Calculated properties

Y₅CaSe₆ in C2/m, no. 12 | BEEF-vdW (remark: doubtful: it includes the strain energy of another functional's geometry) | E_f: -1.78 eV atom⁻¹
Al₂Ga₂NP₃ in R3m, no. 160 | r²SCAN | calculated E_g: 0.42 eV
Sc5Al3N8 in P-4, neutral N vacancy (next to 2 Al and 2 Sc), 32-atom cell | HSE | calculated largest gap near E_F: 1.168 eV | calculated energy of the lowest unoccupied state relative to the highest occupied state: 0.550 eV | total spin moment m_s of the cell: 1 μB | maximum local spin moment: 0.083 μB
B11 AuTi (100), film thickness 8.3 Å | MS-B86bl | electron work function: 3.58 eV
Sn₃PdBa₃ in P1̄, no. 2 | GGA-PBEsol | density of states within about 0.4 eV of the Fermi energy: 0.609 states/eV per atom
SnFe₂SrBa₂O₉ in P3̄m1, no. 164 | HSE | E_f: -2.06 eV atom⁻¹
Cu₄Mn₃Ge₂, (101̄0)-oriented film, roughly 12 angstroms thick, using the ordered phase's crystallographic axes, outermost copper atoms replaced by nickel | HSE | net spin moment: 1.37 Bohr magnetons per atom
ZrTa2NbN4 in P4mm | HSE | density of states within about 0.2 eV of the Fermi energy: 0.345 states/eV per atom
NbAsO₅ in P4/n, no. 85 | HSE12+SOC | calculated smallest direct gap: 5.898 eV
CuLaO₃ (010) in Ama2, no. 40, film thickness 6.3 Å | r2SCAN+rVV10 | ionization energy: 4.89 eV
Ni₃RuLa₂As₄ in C222, no. 21, point defect P_As (site 2 of 3), 1 out of 12 | HSE (remark: doubtful: it includes the strain energy of another functional's geometry) | substitutional energy: -0.31 eV
MgB₇ in C2/m, no. 12, point defect P_B (site 1 of 5), 1 out of 56 | RS-DDH | calculated largest gap near E_F: 0.879 eV | calculated energy of the lowest unoccupied state relative to the highest occupied state: 0.585 eV [measured: undoped MgB7 (Imma): band gap 1.9 eV (single crystal, UV-vis spectroscopy)]
Pt₇Ti (100) in I4/mmm, no. 139, film thickness 3.9 Å | MEAM (force field) | specific surface energy: 2.53 J m⁻²
Zr2C in C2/m, S substituting for C, 1 in 12 | HSEsol | density of states within about 0.4 eV of the Fermi energy: 0.483 states/eV per atom
Al₆PAs₃Sb₂ in Pm, no. 6, neutral point defect Liᵢ, 24-atom supercell | LDA | calculated largest gap near E_F: 0.799 eV | calculated energy of the lowest unoccupied state relative to the highest occupied state: 0.000 eV
Sr2AlGeAs in P21/m | HSE | average volume per atom: 29.8 Å³/atom
gamma'-MoC in P6₃/mmc, no. 194, point defect In_Mo (site 1 of 2), 1 out of 16 | LDA (remark: doubtful: it includes the strain energy of another functional's geometry) | substitutional energy: 5.67 eV
W₂Ta₂SSe₇ in P3m1, no. 156, neutral point defect V_W (next to 6 Se), 48-atom supercell, elemental reference states | rVV10 | energy of formation: 3.99 eV
Rh₄HfLa₂Ge₃ in P4̄m2, no. 115, neutral point defect V_Rh (site 1 of 3), 30-atom supercell, elemental reference states | PET-OMat-S (machine-learned potential) | energy of formation: 2.03 eV
ZnCd₂S₂Se in Cm, no. 8, point defect Au_Zn, 1 out of 5 | HSE06+D3(BJ) | calculated largest gap near E_F: 1.118 eV | total spin moment m_s of the cell: 1 μB | maximum local spin moment: 0.238 μB
perovskite SrIrO3 in Pnma, (001) surface, 8.3 Å film | GGA-PBEsol | calculated E_g: 0.00 eV [measured: bulk SrIrO3 (Pnma): band gap 0 eV (a metal, no gap)]
W₄VSi₁₀ in Fmmm, no. 69 | PET-OMat-S (machine-learned potential) | average volume per atom: 13.5 Å³/atom
InBa₂ (010) in Pnma, no. 62, film thickness 11.7 Å | GGA-PBEsol | density of states within about 0.2 eV of the Fermi energy: 0.972 states/eV per atom
MoPd12 in Im-3, (001) surface, 11.0 Å film | r2SCAN+SOC (remark: doubtful: it includes the strain energy of another functional's geometry) | specific surface energy: 1.82 J m⁻²